Calculations on the (10-10) facet of HfSiC₂ (P6₃mc, No. 186) (t_film = 11.7 Å) with DFT-PBE yield a vacuum work function of 3.85 eV.
Calculations on a 2D slab of Hg₃AsSe₃SI (P6₃mc, No. 186) (3 layers thick) with r2SCAN+D3(BJ) yield a conduction-band effective mass of 0.26 m_0.
Calculations on In substituting for Si in 3C-SiC (F-43m) (1 in 27) with DFT-PBE (remark: doubtful: the moment doesn't fit the electron count, so bands are partly filled on this k-mesh) yield a total magnetization of the cell of 0.778 μB and a maximum local spin moment of 0.063 μB.
Calculations on the (100) surface of CeRh2P2 (P4/nmm) (6.2 Å film) with MS2 yield a DOS near EF (about ±0.2 eV) of 1.140 states/eV per atom.
Calculations on the (0 1 0) facet of ordered ZnS₀.₅Se₀.₅ (Pmc2₁, No. 26) (t_film = 20.2 Å) with PBE+D3(BJ) yield an E_vac − E_CBM of 3.94 eV.
Calculations on Ga₅AlP₃As₃ (Pm, No. 6) with PET-MAD-S 1.6 (machine-learned potential) yield a G_Hill of 44.06 GPa, an E_VRH of 109.5 GPa, a Voigt-Reuss-Hill Poisson ratio ν_VRH of 0.243, an empirically estimated Vickers hardness of 6.653 GPa, a polycrystalline longitudinal elastic wave velocity vl of 5.397 km s⁻¹ and a polycrystalline shear wave velocity of 3.145 km s⁻¹.
With DFT-r2SCAN, we obtain for HfTi (C2/m) a DOS near EF (about ±0.4 eV) of 0.984 states/eV per atom.
With DFT-PBEsol, we obtain for the (0001) facet of hexagonal close-packed palladium (t_film = 11.4 Å) a vacuum work function of 5.44 eV. As measured, Pd (Fm-3m) has a work function of 4.97 eV (after 1000 h outgassing at 900 K, photoelectric).
Calculations on BiSbSTe₂ (R3m, No. 160) with r2SCAN+D3(BJ) (remark: doubtful: it includes the strain energy of another functional's geometry) yield a formation energy from the elements of -0.24 eV per atom.
With DFT-PBEsol, we obtain for the (1 1 0) facet of intermetallic TiCu (P4/mmm, No. 123) (t_film = 9.3 Å) (remark: doubtful: it includes the strain energy of another functional's geometry) a γ_surf of 1.96 J m-2.
With DFT-PBEsol, we obtain for the (1 1 1) facet of face-centered cubic cadmium (t_film = 22.7 Å) a vacuum work function of 4.07 eV. In the lab, Cd (A3, P63/mmc) shows a work function of 4.1 eV.
Calculations on the (0001) facet of intermetallic ScZn₃ (P6₃/mmc, No. 194) (t_film = 6.5 Å) with DFT-PBE (remark: doubtful) yield a DOS near EF (about ±0.2 eV) of 0.302 states/eV per atom.
Calculations on the point defect Si_I (site 4 of 4) in triclinic potassium iodate (with 25% silicon) with DFT-PBE yield a total magnetization of the cell of 0.959 μB and a maximum local spin moment of 0.145 μB.
With PBEsol+D3(BJ), we obtain for the point defect I_Te (site 2 of 2) in TeSe (C2, No. 5) (on 1 of 18 sublattice sites) a calculated energy gap between occupied and unoccupied states of 0.000 eV.
Calculations on the point defect V_Al⁰ in ordered In₀.₅Ga₀.₂₅Al₀.₂₅Sb (P1, No. 1) (32-atom supercell, referenced to the pure elements) with r2SCAN+D3(BJ)-ATM (remark: doubtful: it includes the strain energy of another functional's geometry) yield a formation energy E_f of 2.81 eV.
With PBE+D3(BJ), we obtain for ordered In₀.₅Ga₀.₅S₀.₅Se₀.₅ (R3m, No. 160) a calculated widest DOS gap near the Fermi level EF of 0.534 eV and a calculated energy gap between occupied and unoccupied states of 0.534 eV.
Calculations on FeCoB2 (Pmc21) with DFT-PBEsol yield a formation energy from the elements of -0.43 eV per atom.
With PBE+D3(BJ), we obtain for the (11-20) facet of cesium dichloroiodide (R-3m, No. 166) (t_film = 9.0 Å) a VBM depth below vacuum of 5.59 eV.
Calculations on yttrium monobromide (P-3m1, No. 164) with DFT-PBEsol yield a DOS near EF (about ±0.4 eV) of 1.011 states/eV per atom.
With PBE0@PBE, we obtain for the (1 1 0) facet of beta-cristobalite silica (I-42d, No. 122) (t_film = 5.3 Å) an E_vac − E_CBM of 2.33 eV. When SiO2 (amorphous) is measured, the electron affinity is 0.9 eV (298 K).
With DFT-HSE06, we obtain for GeSSe (P3m1, No. 156) a calculated minimum vertical band gap of 1.499 eV.
Calculations on the (1 0 0) facet of cesium lead bromide (I4/mcm, No. 140) (t_film = 8.3 Å) with HSE06@PBE yield a VBM depth below vacuum of 6.64 eV. Measurements on CsPbBr3 (Pnma) find an ionisation energy of 5.8 eV (film).
Calculations on the (1 0 0) facet of ordered Sn₀.₅Ge₀.₅O₂ (Cmmm, No. 65) (t_film = 12.9 Å) with PBE+D3 yield a calculated minimum vertical band gap of 0.853 eV.
With DFT (LDA), we obtain for ordered LiCl₀.₆Br₀.₄ (R-3m, No. 166) a unit cell dimension a of 3.617 Å, a cell length c of 44.20 Å, a ρ of 2.992 g/cm³, an average nearest-neighbor distance of 2.537 Å and a min. internuclear distance of 2.516 Å.